First-principles data

Sc2ZnIn (Fm-3m) by PBEsol → volume 19.9 A^3/atom
GaY (Cmcm) by r²SCAN → volume 23.9 A^3/atom [experimental value: volume = 23.79 Å³/atom (diffraction)]
Ca<sub>2</sub>MgO<sub>3</sub> (P-3m1) by PBEsol → volume 12.1 A^3/atom
F<sub>5</sub>FrPb<sub>2</sub> (I4/mmm) by MS0 → volume 20.3 A^3/atom